First-principles data

Formula, Space group, Case, Method, Remark, Calculated band gap [eV], measured
Sn2VSe5S, Cm, -, PBEsol+DMFT, -, 0.00, -
Pt6Cu2Zn, Fmmm, -, DFT-LDA, -, 0.00, -
ordered Hf0.5Zr0.5Se3, Pm, fixed HfZrS6 cell, HSE06+D3(BJ), -, 0.00, -
Cs3Rb2CuBiSb, R3m, -, evGW@r2SCAN, -, 1.80, -
C4H4As8, P21/c, -, PBE0, -, 1.60, -
RbZn4As3 (rubidium zinc arsenide), P4/mmm, (001) in-plane biaxial strain of -0.5%, HSE06 hybrid DFT, -, 0.72, "unstrained RbZn4As3 (P4/mmm): band gap = 0.58 eV (polycrystal, Arrhenius fit of intrinsic resistivity above 595 K)"
Ag2HgSiSeTe3, P1, -, M06-2X, -, 3.14, -
C14H10Al2Cl4O4, P-1, -, r2SCAN+D3(BJ), -, 3.40, -
ZrNb3MoN5 (zirconium niobium molybdenum nitride), Imm2, -, GGA-PBEsol, -, 0.00, -
TaCo2, I41/amd, -, SOGGA, -, 0.00, -
Ag2VPO6, C2/m, "(100) in-plane biaxial strain of +2%, no out-of-plane cell relaxation", RS-DDH, -, 3.82, -
Cu4O3, I41/amd, "+1.5% uniaxial strain along [100], other dimensions held", GGA-PBEsol, -, 0.00, "Cu4O3 (I41/amd): band gap = 1.34 eV (film, UV-visible transmission)"
TiMo3S4Se4, P3m1, -, HSE06+D3(BJ), -, 0.33, -
Co-Pt-Ni compound Co2Pt3Ni2, I4mm, -, HSE06 hybrid DFT, doubtful: the cell isn't fully relaxed, 0.00, -
AgC2N3, Pnma, "+3% biaxial strain in the (001) plane, other dimensions held", r2SCAN-L, -, 3.75, -
ordered ZrS0.5Se1.25Te0.25, P3m1, (0001) in-plane biaxial strain of +0.75%, DFT-LDA, -, 0.00, -
NaLi2Rh3Se6 (sodium lithium rhodium selenide), R-3, -, HSE06 hybrid DFT, -, 1.52, -
NaLuRhSb (sodium lutetium rhodium antimonide), F-43m, -, PBE0-1/3, -, 1.31, -
Co-Pt-Al compound CoPt2Al5, I4/mmm, -, r2SCAN meta-GGA, -, 0.00, -
ordered NaSe0.5S0.5, P63mc, (10-10) in-plane biaxial strain of +0.8%, GW (G0W0 from r2SCAN), -, 2.73, -
6R-TaS2, R3m, -1.6% uniaxial strain along [1-100], rev-vdW-DF2, -, 0.00, -
H6SeSBr2, R3m, -, rev-vdW-DF2, -, 4.15, -
Sn-Hg-Bi compound Sn2HgBi2, I4/mmm, -, HSE06 hybrid DFT, -, 0.00, -
MnNi2Sb (manganese nickel antimonide), P4/mmm, fixed MnNi2As cell, SOGGA11, -, 0.00, -
SrAu2GeS2Se2, C2, -, HSE06 hybrid DFT, "doubtful: the cells may differ in a second way, such as a distortion that only some of them made, so their differences needn't come from the stated change", 1.93, -
LiSnNO, Pmmn, fixed LiTiNO cell, r2SCAN meta-GGA, -, 2.78, -
Ba-Sn compound BaSn2, Pnma, -, r2SCAN meta-GGA, -, 0.27, -
C10H6S2, P-1, at 3 GPa, HSE06+D3(BJ), -, 2.79, -
Ni3Ti-type TiPt3, -, -, GGA-PBEsol, -, 0.00, -
C2H6Hg, P21/c, at 2 GPa, rev-vdW-DF2, -, 3.78, -
LiLuS2 (lithium lutetium sulfide), R-3m, (0001) in-plane biaxial strain of -1.5%, r2SCAN meta-GGA, -, 2.30, -
C4H11NO2S, Pmn21, applied [100]–[001] shear of +2.25%, GW (G0W0 from HSE06), -, 9.37, -